DFT results

| Compound | Symmetry | Case | Functional | Remark | Result | experiment |
|---|---|---|---|---|---|---|
| NiAs-type titanium monoselenide | P63/mmc, hexagonal | Ti-site Cr (Cr_Ti), 1 out of 18 | DFT-PBEsol | - | ΔE_sub 2.3 eV | - |
| Y2Se3 (yttrium(III) selenide) | R-3c, rhombohedral | (0001)-oriented surface, 9.6-Å-thick slab | DFT-PBEsol | - | surface energy 0.2 J/m2 | - |
| CaIn2Te2S2 | C2, monoclinic | - | GAM | doubtful: it includes the strain energy of another functional's geometry | formation energy -0.6 eV per atom | - |
| WAu9Sn2 | P1, triclinic | dopants on nearby sites | DFT-PBEsol | doubtful: the reference from which the result counts may be unsound | defect pairing energy (negative when pairing is favourable) -1.370 eV | - |
| Ti3TaGe2Si6 | C222, orthorhombic | neutral Si vacancy defect (Vac_Si) (14-fold site), 24-atom supercell, referenced to the pure elements | SCAN+rVV10 | doubtful: it includes the strain energy of another functional's geometry | ΔEf 2.4 eV | - |
| Cs3KHf4Te8 | R3m, rhombohedral | - | DFT (r2SCAN) | - | formation energy -1.0 eV per atom | - |
| Mg4Zr4Pd3AuIn4 | P-43m, cubic | - | PET-OMat-S (machine-learned potential) | - | transverse elastic wave velocity in the polycrystal 1.862 km/s; Debye temperature ΘD from the average sound velocity 230.6 K | - |
| CuZnCr4S8 | F222, orthorhombic | neutral interstitial S (S_i), 28-atom supercell, referenced to the pure elements | DFT-PBEsol | - | ΔEf 1.8 eV | - |
| Ag4TeO4S | P213, cubic | - | MACE-MPA-0 (machine-learned potential) | - | formation energy -0.8 eV per atom | - |
| (1 0 0) FrLiZnPo2 surface | I-4m2, tetragonal | 9.1-Å-thick slab | r2SCAN+D3(BJ)-ATM | doubtful: it includes the strain energy of another functional's geometry | surface energy 0.4 J/m2 | - |
| (11-20) CuSnSb surface | P3m1, trigonal | 10.1-Å-thick slab | DFT (LDA) | - | density of electronic states g(E) within roughly 0.2 eV on either side of the Fermi level 0.398 states/eV per atom | - |
| Pt2Pd | I4/mmm, tetragonal | neutral Pt vacancy defect (Vac_Pt), supercell of 27 atoms, under palladium-rich conditions | r2SCAN-L | doubtful: it includes the strain energy of another functional's geometry | ΔEf 0.7 eV | - |
| HfZrTiTe6 | Cm, monoclinic | - | DFT (LDA) | doubtful: it includes the strain energy of another functional's geometry | formation energy -0.8 eV per atom | - |
| (11-20) Zr2O surface | P-3m1, trigonal | 8.2-Å-thick slab | DFT (LDA) | doubtful: it includes the strain energy of another functional's geometry | surface energy 2.0 J/m2 | - |
| (1 1 0) TaMo2 surface | P4/mmm, tetragonal | 4.5-Å-thick slab | DFT (LDA) | - | density of electronic states g(E) within roughly 0.2 eV on either side of the Fermi level 1.226 states/eV per atom | - |
| CoAu5InSn | Pm | - | PBEsol+DMFT | - | maximum dynamically screened moment of a d shell in the paramagnetic state 1.349 Bohr magnetons; instantaneous d-shell moment (maximum over sites) 1.735 Bohr magnetons; quasiparticle mass enhancement factor m*/mb 3.840 | - |
| FeSi2 | P4/mmm | Ir substituting for Si, 1 in 16 | DFT-PBEsol | - | ΔE_sub 0.8 eV | - |
| (1 1 0) Ti2MoAu surface | Fm-3m, cubic | 8.9-Å-thick slab | optB88-vdW | - | density of electronic states g(E) within roughly 0.2 eV on either side of the Fermi level 0.946 states/eV per atom | - |
| Y2InAlN4 | Pm, monoclinic | - | hybrid DFT (HSE06) | - | calculated widest gap in the density of states around EF 2.006 eV; calculated highest occupied to lowest unoccupied eigenvalue gap 2.006 eV | - |
| Ba3Ag8 | Immm | - | optPBE-vdW | - | density of electronic states g(E) within roughly 0.4 eV on either side of the Fermi level 0.382 states/eV per atom | - |
| InTe | Fm-3m | Sb substituting for In, 6.25% Sb | DFT (r2SCAN) | doubtful: the k-mesh, or the interpolation on it, may be too coarse | average bond length at the dopant site (6 nearest neighbors) 3.126 Å; atomic volume change ΔΩ/Ω0 0.613 % | - |
| hexagonal LiO | P63/mmc | - | TPSSh | - | calculated widest gap in the density of states around EF 3.601 eV; calculated highest occupied to lowest unoccupied eigenvalue gap 3.601 eV | optical gap = 3.0 eV (powder, 295 K, UV/Vis diffuse reflectance) |
| CdTiTeO6 | P312 | neutral Cu interstitial, 27-atom cell, from the pure elements | DFT-PBEsol | - | ΔEf 1.4 eV | - |
| Sr2P | R-3m, rhombohedral | - | r2SCAN+rVV10 | - | formation energy -1.0 eV per atom | - |
| Ta5As2P3 | P-6m2 | Al substituting for As, 1 in 6 | rev-vdW-DF2 | - | density of electronic states g(E) within roughly 0.4 eV on either side of the Fermi level 0.326 states/eV per atom | - |
| Cd3Hg5Se8 | Pm, monoclinic | Cd-site Bi (Bi_Cd) (site 1 of 3), 1 out of 6 | DFT-PBEsol | - | ΔE_sub 1.5 eV | - |
| La3MnAlS7 | P63, hexagonal | Mn-site Zn (Zn_Mn), 1 out of 4 | hybrid DFT (HSE06) | not the ground state | calculated widest gap in the density of states around EF 2.839 eV; calculated highest occupied to lowest unoccupied eigenvalue gap 2.839 eV; M_tot per cell 15 Bohr magnetons; maximum site-projected spin moment 4.499 Bohr magnetons | - |
| SnGe2Si3N8 | R-3m, rhombohedral | neutral Ge-on-Si antisite (Ge_Si), 28-atom supercell, referenced to the pure elements | DFT-PBEsol | - | ΔEf 2.5 eV | - |
| Hf3Zr2Se6Te4 | P3m1, trigonal | neutral Zr vacancy defect (Vac_Zr) (site 2 of 2), periodic cell with 45 atoms | r2SCAN+D3(BJ)+SOC | - | density of electronic states g(E) within roughly 0.4 eV on either side of the Fermi level 0.174 states/eV per atom | - |
| SnGe3 | I-42d, tetragonal | Sn-site Sb (Sb_Sn), 1 out of 8 | DFT (r2SCAN) | - | ΔE_sub 0.6 eV | - |
| CaFeNiAs2 | I-4m2 | (100) surface, 6.0 Å film | DFT (r2SCAN) | not the ground state | ⟨dNN⟩ 2.449 Å; vertical distance between the film's topmost and bottommost nuclei 4.412 Å; minimum distance between any two atoms 2.259 Å | - |
| (1 1 0) Hf3Zn2 surface | P4/mmm, tetragonal | 4.6-Å-thick slab | DFT (r2SCAN) | - | vacuum work function 4.2 eV | - |